[MACE-MPA-0 (machine-learned potential)] TaTi₃Si₂Ge₂ [Pmmm], biaxially strained by -4.5% in the (100) plane: V/N = 15 Å³ per atom
[PBE+U] EuZrSe3 [Pnma]: length of lattice vector a = 9.029 Å, lattice constant b = 3.977 Å, unit-cell parameter c = 14.52 Å [expt.: a = 8.849, b = 3.937, c = 14.348 Å (diffraction, on the paper's own axes)]